1. ScGa2AlO6 (space group R3): LDA theoretical largest energy gap near the Fermi level 4.258 eV, theoretical energy of the lowest unoccupied state relative to the highest occupied state 4.258 eV
2. zinc-blende ScN (space group F-43m), (110) surface, 8.6 Å film: r²SCAN average nearest-neighbor distance 2.053 Å, film thickness (nucleus to nucleus) 6.727 Å, minimum nearest-neighbour distance 2.013 Å
3. CrB-type calcium monosilicide (space group Cmcm): GGA-PBE atomic volume 23.8 Å³/atom; vs observed: volume 24.22 Å³/atom (diffraction)
4. Rh (rhodium metal): PET-OMAD-S (machine-learned potential) atomic volume 13.5 Å³/atom; vs observed: volume 13.75 Å³/atom (diffraction)